First-principles data

Formula, Space group, System, lab value, Functional, Remark, Result
hexagonal close-packed K, -, -, "K (Im-3m): volume = 72.23 Å³/atom (78 K, diffraction)", LDA, -, average volume per atom 64.0 A^3/atom
SrCu₂O₂, I4₁/amd, -, -, SevenNet-l3i5 (machine-learned potential), without LO-TO splitting, top zone-centre optical mode 585 cm^-1
FrRbCuAgTe₂, C2/m, -, -, r2SCAN+rVV10, -, hole eff. mass (directional harmonic avg.) 0.193 m0; formation energy referenced to the P3̄m1 phases of FrRbAg₂Te₂ and FrRbCu₂Te₂ 6.903 meV atom⁻¹
BaCaCu2P2, P-3m1, -, -, r2SCAN, -, average volume per atom 20.7 A^3/atom
Sn2Pb2S3Se, Cm, -, -, B3PW91, doubtful: it includes the strain energy of another functional's geometry, formation energy referenced to the C2/m phases of Pb₄S₃Se and Sn₄S₃Se 9.399 meV atom⁻¹
RbLiHgTe, F4̄3m, -, -, PBEsol, doubtful: the cell is unstable against strain in DFT, elastic stiffness c11 34.64 GPa; elastic stiffness c12 13.03 GPa; elastic stiffness c44 -30.49 GPa
Ti₃GaC, Cmcm, -2.4% uniaxial deformation along [001], -, r2SCAN, -, lowest ω_opt(Γ) (< 0 if imaginary) 140.8 cm^-1
Mg₄TiSiO₈, F4̄3m, -, -, LDA, -, hole eff. mass (directional harmonic avg.) 2.250 m0
MgCdHgS₃, P4̄m2, -, -, PET-OMAD-S (machine-learned potential), -, formation energy from the elements -0.74 eV/atom
zincblende CdTe, -, -, thermal conductivity = 6.28 W/(m K), r2SCAN, -, "average κ_L at room temperature 6.490 W/(m K); mean phonon thermal conductivity κ_ph at room temperature, excluding phonon-isotope scattering 6.630 W/(m K)"
MgAgInTe₃, Cm, -, -, PBEsol, -, formation energy from the elements -0.40 eV/atom
LiZrSe₂, P3̄m1, "uniaxial ε_[0001] = +1.5%, ε_⊥ = 0", -, WC, -, calculated band gap 0.00 eV
CaBi, P6₃/mmc, -, -, PBEsol, -, mean density of states in a window of roughly ±0.2 eV centred on E_F 0.342 states/eV per atom; average Fermi velocity 7.720 10⁵ m/s
Nb₃In, P4/mmm, -, -, optB88-vdW, doubtful, average Fermi velocity 3.010 10⁵ m/s
GaAlSb₂, Pmm2, -, -, mBJ, -, calculated band gap 1.22 eV
TlGaAlP₃, P3m1, -, -, PBEsol, -, θ_D from elastic constants 334.7 K
Ag₂LiSb, P6₃/mmc, -, -, PBEsol, -, mean density of states in a window of roughly ±0.4 eV centred on E_F 0.141 states/eV per atom; highest zone-center phonon frequency of the computed cell 370.6 cm^-1
K2LaBiTe4, P2/m, -, -, PET-MAD-S 1.6 (machine-learned potential), -, average volume per atom 38.0 A^3/atom
3R-MoSe₂, R3m, "uniaxial ε_[112̄0] = -3%, ε_⊥ = 0", -, HSE06+D3, -, lowest ω_opt(Γ) (< 0 if imaginary) 178.5 cm^-1
ScPO4, P2/c, -, "ScPO4 (pretulite, I41/amd): density = 3.71 g/cm³ (calculated from X-ray cell)", r2SCAN, -, crystal density 4.157 g/cm3; average nearest-neighbor distance ⟨d_NN⟩ 1.728 Å; cell parameter a 4.580 Å; lattice parameter b 5.210 Å; c-axis length 4.705 Å; β angle of the conventional unit cell 95.37 degrees
half-Heusler YPdSb, F-43m, -3.6% biaxial strain in the (001) plane, -, HSE06, -, calculated min. direct gap 1.197 eV
Mg2Pt4Zn2B, I4/mmm, -, -, PBEsol, -, B_0 158 GPa
NbPd₆Sn, P4/mmm, -, -, optB88-vdW, -, formation energy from the elements -0.44 eV/atom
SrHfO₃, Cmcm, ε_biax = +1% in the (001) plane, "unstrained SrHfO3 (orthorhombic perovskite, Pnma): static permittivity = 26.2 (300 K, parallel-plate capacitance)", PBEsol, -, static dielectric constant κ 44.2